DFT results

tetragonal Pt₄Ni₃Al (I4/mmm) was studied in DFT-r2SCAN, where its total magnetic moment per atom equals 0.44 Bohr magnetons per atom.
tetragonal ZnMnGe (I4/mmm) was studied in vdW-DF-cx, where its total magnetic moment per atom equals 0.74 Bohr magnetons per atom.
Within DFT-HSE06, MnBeZn2O4 (I-42m) (on the lattice of MgBeZn2O4) is found to have a total magnetic moment per atom of 0.62 Bohr magnetons per atom.
CrC (Fm-3m) was studied in optB88-vdW, where its total magnetic moment per atom equals 0.71 Bohr magnetons per atom.
Within HSEsol, tetragonal SnGaCo₂Fe₈ (I4/mmm) is found to have a total magnetic moment per atom of 2.21 Bohr magnetons per atom.
Within PBE0, monoclinic Fe₂TlNaSe₄ (C2) is found to have a total magnetic moment per atom of 0.00 Bohr magnetons per atom.
Mg2Sc2MoWO8 (C2/m) (at 15 GPa) was studied in DFT-r2SCAN (remark: not the ground state), where its total magnetic moment per atom equals 0.00 Bohr magnetons per atom.
Within mBEEF, orthorhombic Pd₅Mn (Cmmm) is found to have a total magnetic moment per atom of 0.96 Bohr magnetons per atom.
LiNbO3-type FeTiO₃ was studied in DFT-HSE06, where its total magnetic moment per atom equals 0.00 Bohr magnetons per atom.
Within PBEsol+SOC, tetragonal GaFe₇ (I4/mmm) is found to have a total magnetic moment per atom of 2.04 Bohr magnetons per atom.
Within DFT-r2SCAN, trigonal CrWTiC₃ (P3m1) (constrained to the TiWTaC₃ lattice) is found to have a total magnetic moment per atom of 0.39 Bohr magnetons per atom.
Within SCAN, fct PtFe (under an applied pressure of 6 GPa) is found to have a total magnetic moment per atom of 1.75 Bohr magnetons per atom. In the lab, PtFe (P4/mmm) at ambient pressure shows a net moment of 1.7 μB/atom.
Within DFT-HSE06, trigonal CuAgF₆ (P312) (shear strain of +1.2% between the [112̄0] and [11̄00] directions) is found to have a total magnetic moment per atom of 0.00 Bohr magnetons per atom.
CaMnTe2O8 (C2/m) was studied in DFT-HSE06, where its total magnetic moment per atom equals 0.25 Bohr magnetons per atom.
tetragonal ZnFe₃ (P4/mmm) was studied in DFT (LDA), where its total magnetic moment per atom equals 1.76 Bohr magnetons per atom.
Within HSEsol, monoclinic Bi₃Mn₆Se₂S (C2/m) (remark: not the ground state) is found to have a total magnetic moment per atom of 2.31 Bohr magnetons per atom.
MnPd2Sn (Fm-3m) was studied in optPBE-vdW, where its total magnetic moment per atom equals 1.04 Bohr magnetons per atom. Measurements on it find a saturation moment per atom of 1.06 μB (L21, spontaneous magnetisation at 4.2 or 5 K).
Within r²SCAN+D3(BJ)-ATM, orthorhombic WIr₃O₈ (Immm) is found to have a total magnetic moment per atom of 0.10 Bohr magnetons per atom.
cubic Co₄IrMn (F4̄3m) was studied in TM, where its total magnetic moment per atom equals 1.91 Bohr magnetons per atom.
Within PBEsol+SOC, tetragonal RuCaO₄ (I4₁/a) is found to have a total magnetic moment per atom of 0.00 Bohr magnetons per atom.
CrFe4Pt (F-43m) was studied in DFT-HSE06, where its total magnetic moment per atom equals 2.72 Bohr magnetons per atom.
Within r²SCAN+SOC, Ti2CrFe (Fm-3m) (remark: doubtful) is found to have a total magnetic moment per atom of 0.47 Bohr magnetons per atom.
Within DFT (LDA), inverse Heusler GaFeMn₂ (F4̄3m) (under biaxial strain of -3% in the (001) plane, other dimensions fixed) (remark: doubtful) is found to have a total magnetic moment per atom of 0.29 Bohr magnetons per atom. Experiment gives unstrained GaFeMn2 (tetragonal Heusler (D0_22-type), I4/mmm) a saturation moment per atom of 0.1775 μB (5 K, magnetometry).
Y2Mn3RuSi4 (C222) was studied in r²SCAN+rVV10, where its total magnetic moment per atom equals 0.79 Bohr magnetons per atom.
Co3N (P6322) (+1.5% uniaxial strain along [0001]) was studied in WC, where its total magnetic moment per atom equals 0.66 Bohr magnetons per atom.
Within vdW-DF-cx, hexagonal MnHfGe (P6̄2m) is found to have a total magnetic moment per atom of 0.83 Bohr magnetons per atom.
Within DFT-r2SCAN, Sr2MnCdO2Se2 (Cm) is found to have a total magnetic moment per atom of 0.00 Bohr magnetons per atom.
Within DFT-PBEsol, orthorhombic NiFe₂ (Cmmm) is found to have a total magnetic moment per atom of 1.79 Bohr magnetons per atom.
orthorhombic Co₂Mo (Immm) (+1% equibiaxial strain in (001)) was studied in r²SCAN+rVV10, where its total magnetic moment per atom equals 0.82 Bohr magnetons per atom.
monoclinic ZnMnSr₂O₂Se₂ (Cm) was studied in r²SCAN+rVV10, where its total magnetic moment per atom equals 0.00 Bohr magnetons per atom.
ZrVSe3Te (P3m1) was studied in DFT (LDA), where its total magnetic moment per atom equals 0.12 Bohr magnetons per atom.
Within v2-sregTM, cubic Ir₃Cr (Pm3̄m) (-1.5% equibiaxial strain in (110)) is found to have a total magnetic moment per atom of 0.32 Bohr magnetons per atom.